crystal & space group & system & theory & remark & result & observed \\
\hline
ThPb & R$\bar{3}$m, no. 166 & - & r²SCAN+SOC & - & density of states N(E) averaged over approximately E$_{F}$ ± 0.2 eV 0.683 states/eV per atom; mean magnitude of the group velocity on the Fermi surface 4.886 10⁵ m/s & - \\
2H-tantalum disulfide & P6$_{3}$/mmc, no. 194 & ultrathin sheet, 1 ML & PBEsol & - & density of states N(E) averaged over approximately E$_{F}$ ± 0.2 eV 0.741 states/eV per atom & - \\
(010)-oriented Zr$_{2}$NiZnAl$_{2}$ surface & C2/m, no. 12 & 3.8 Å thin film & vdW-DF-C09 & - & density of states N(E) averaged over approximately E$_{F}$ ± 0.2 eV 0.981 states/eV per atom & - \\
ScAg & - & thin film exposing the (110) face, thickness ≈ 7 Å & r2SCAN & - & density of states N(E) averaged over approximately E$_{F}$ ± 0.2 eV 1.042 states/eV per atom & - \\
1T-titanium diselenide & P$\bar{3}$m1, no. 164 & ultrathin sheet, 2-layer & PBEsol & - & density of states N(E) averaged over approximately E$_{F}$ ± 0.2 eV 0.291 states/eV per atom & - \\
(11$\bar{2}$0)-oriented Y$_{2}$Sc$_{2}$Si$_{3}$ surface & P$\bar{6}$m2, no. 187 & 11.8 Å thin film & PBE & - & density of states N(E) averaged over approximately E$_{F}$ ± 0.2 eV 0.663 states/eV per atom & - \\
fcc cobalt & - & - & PBE & - & density of states N(E) averaged over approximately E$_{F}$ ± 0.2 eV 1.124 states/eV per atom; mean magnitude of the group velocity on the Fermi surface 3.804 10⁵ m/s; near-E$_{F}$ spin polarization -73.36 %; maximum site-projected spin moment 1.675 μ_B & Co (cubic close-packed (fcc), nanocrystalline, Fm-3m): ordered moment 1.8 μB (film, 21.6 nm, for Co, 300 K, SQUID magnetometry) \\
(101)-oriented Zr$_{2}$Fe surface & I4/mcm, no. 140 & 6.3 Å thin film & BLYP & - & density of states N(E) averaged over approximately E$_{F}$ ± 0.2 eV 1.360 states/eV per atom & - \\
(100)-oriented ordered W$_{0.25}$Mo$_{0.75}$ surface & C2/m, no. 12 & 4.4 Å thin film & rev-vdW-DF2 & doubtful & density of states N(E) averaged over approximately E$_{F}$ ± 0.2 eV 0.940 states/eV per atom & - \\
(110)-oriented AgY surface & Pm$\bar{3}$m, no. 221 & 12.7 Å thin film & r2SCAN & - & density of states N(E) averaged over approximately E$_{F}$ ± 0.2 eV 0.722 states/eV per atom & - \\
In4Te3 & R-3m & (10-11) surface, 7.4 Å film & LDA & doubtful & density of states N(E) averaged over approximately E$_{F}$ ± 0.2 eV 0.284 states/eV per atom & - \\
rutile-type iridium oxide & - & - & PBE & - & density of states N(E) averaged over approximately E$_{F}$ ± 0.2 eV 0.472 states/eV per atom & - \\